Computed values

With r²SCAN+rVV10, we obtain for K2TlUSe4 (P2/m) a net magnetic moment μ of 0.0 μB/atom.
Calculations on Rb4AgCu3F12 (I4/mmm) with r²SCAN+U yield a net magnetic moment μ of 0.0 μB/atom.
Calculations on Ce2Pd3Si3 (Pmmn) with r2SCAN yield a net magnetic moment μ of 0.0 μB/atom.
With r2SCAN, we obtain for La9In2Al (P4/mmm) a net magnetic moment μ of 0.2 μB/atom.
With r2SCAN, we obtain for ScCoGe (P-62m) a net magnetic moment μ of 0.1 μB/atom.
Calculations on NbNiAl (Amm2) with r2SCAN yield a net magnetic moment μ of 0.2 μB/atom.
Calculations on Mn4Pd7Pt (P-1) with r2SCAN yield a net magnetic moment μ of 0.0 μB/atom.
Calculations on WHCl6 (P-1) with r²SCAN+U+rVV10 yield a net magnetic moment μ of 0.0 μB/atom.
With r2SCAN, we obtain for Cu2SF (Imma) a net magnetic moment μ of 0.0 μB/atom.
With r2SCAN, we obtain for CaCe2PuN4 (Imma) a net magnetic moment μ of 0.7 μB/atom.
Calculations on Na3Mn2USe6 (C2/m) with r2SCAN yield a net magnetic moment μ of 0.9 μB/atom.
With r²SCAN+U, we obtain for CaNi2PaO6 (P21) a net magnetic moment μ of 0.1 μB/atom.
Calculations on Ni2I3Cl (C2/m) with r²SCAN+U+rVV10 yield a net magnetic moment μ of 0.0 μB/atom.
Calculations on Ti5CoSb2 (I4/mcm) with r2SCAN yield a net magnetic moment μ of 0.3 μB/atom.
In experiments on Fe2NiSi (F-43m), the saturation moment per atom is 1.025 μB (inverse Heusler, Hg2CuTi type, SQUID magnetometry). Calculations on Fe2NiSi (F-43m) with r2SCAN yield a net magnetic moment μ of 1.4 μB/atom.
With r²SCAN+U+rVV10, we obtain for AlVCl6 (C2/c) a net magnetic moment μ of 0.0 μB/atom.
Calculations on Cs2RbNpF8 (I-4m2) with r2SCAN yield a net magnetic moment μ of 0.2 μB/atom.
With r2SCAN, we obtain for FeNi7 (Fm-3m) a net magnetic moment μ of 1.0 μB/atom.
Calculations on FeCuSb4 (P2/m) with r2SCAN yield a net magnetic moment μ of 0.0 μB/atom.
Calculations on MnHfN2 (I41/amd) with r2SCAN yield a net magnetic moment μ of 1.1 μB/atom.
With r²SCAN+U, we obtain for TlCa2PuBr8 (P2/m) a net magnetic moment μ of 0.4 μB/atom.
Calculations on Rb2RaU2O7 (I4/mmm) with r²SCAN+U yield a net magnetic moment μ of 0.0 μB/atom.
Calculations on YSc2Mg (P4/mmm) with r2SCAN yield a net magnetic moment μ of 0.0 μB/atom.
With r2SCAN, we obtain for Sc3Fe2RhGe3 (Amm2) a net magnetic moment μ of 0.0 μB/atom.